DFT results

In the lab, GaHf2 (I4/mcm) shows a volume of 19.74 Å³/atom (diffraction). Within DFT (PBE), GaHf<sub>2</sub> (I4/mcm, #140) is found to have an atomic volume of 19.9 Å³ per atom.